Calculations on ordered BiIn0.5Ga0.5O3 [P-6m2, no. 187] (at 1.5 GPa) with DFT (PBEsol) yield an electron effective mass of 0.38 m_e. When InN (P63mc) is measured, the volume is 15.39 Å³/atom (diffraction). Calculations on rock-salt InN with PW91 yield a volume of 13.1 Å³/atom.